Formula; Space group; Case; Theory; Result; observed
aluminum monophosphide (AlP); R-3m; -; PET-MAD-S 1.6+D3(BJ) (machine-learned potential); elastic stiffness constant C44 29.39 GPa; -
nickel monoaluminide (NiAl); R-3m; initial structure: CuPt type; MEAM (force field); "elastic stiffness constant C44 119.3 GPa; Hill-averaged Poisson ratio 0.303; longitudinal wave speed c_L in a polycrystal 6.302 km/s; speed of sound (shear waves, polycrystal) 3.353 km/s; Debye temperature (elastic) 476.2 K"; NiAl (Pm-3m): Poisson's ratio 0.318 (ultrasonic pulse-echo)
ordered AlTe0.5Se0.5; R3m; -; MACE-MPA-0+D3(BJ) (machine-learned potential); elastic stiffness constant C44 11.88 GPa; -
ordered Pd2Ge0.5Si0.5; P-6; -; PET-OMAD-S (machine-learned potential); elastic stiffness constant C44 75.76 GPa; -
Li3SI; R3; -; PET-MAD-S 1.6 (machine-learned potential); "elastic stiffness constant C44 13.10 GPa; Hill-averaged Poisson ratio 0.265; longitudinal wave speed c_L in a polycrystal 3.933 km/s; speed of sound (shear waves, polycrystal) 2.224 km/s; Debye temperature (elastic) 265.9 K"; -
diantimony tritelluride (Sb2Te3); R-3m; -; SevenNet-0+D3(BJ) (machine-learned potential); "elastic stiffness constant C44 14.15 GPa; Hill-averaged Poisson ratio 0.371"; -
CuSbTe2; P-4m2; -; SevenNet-0 (machine-learned potential); "elastic stiffness constant C44 2.15 GPa; Hill-averaged Poisson ratio 0.454; longitudinal wave speed c_L in a polycrystal 2.926 km/s; speed of sound (shear waves, polycrystal) 0.854 km/s; Debye temperature (elastic) 90.26 K"; CuSbTe2 (phase not stated): Debye temperature 175 K
Fe3Co2Pd; P-3m1; -; SevenNet-0 (machine-learned potential); "elastic stiffness constant C44 31.85 GPa; Hill-averaged Poisson ratio 0.338; longitudinal wave speed c_L in a polycrystal 4.886 km/s; speed of sound (shear waves, polycrystal) 2.416 km/s; Debye temperature (elastic) 351.3 K"; -
Y2InN3; P-3m1; external pressure of 10 GPa; PET-OMat-S (machine-learned potential); elastic stiffness constant C44 99.60 GPa; -
Cd4Hg2S5Te; P3m1; -; Stillinger-Weber (force field); "elastic stiffness constant C44 27.88 GPa; Hill-averaged Poisson ratio 0.282; longitudinal wave speed c_L in a polycrystal 4.078 km/s; speed of sound (shear waves, polycrystal) 2.248 km/s; Debye temperature (elastic) 251.2 K"; -
Ba3SeTe2; P-6m2; -; PET-OMat-S (machine-learned potential); elastic stiffness constant C44 16.70 GPa; -
GaAlSe3; R-3; -; DFT-PBEsol; "elastic stiffness constant C44 19.51 GPa; Hill-averaged Poisson ratio 0.344; longitudinal wave speed c_L in a polycrystal 4.583 km/s; speed of sound (shear waves, polycrystal) 2.233 km/s; Debye temperature (elastic) 271.6 K; D(E) averaged from about 0.2 eV below to about 0.2 eV above E_F 0.009 states/eV per atom"; -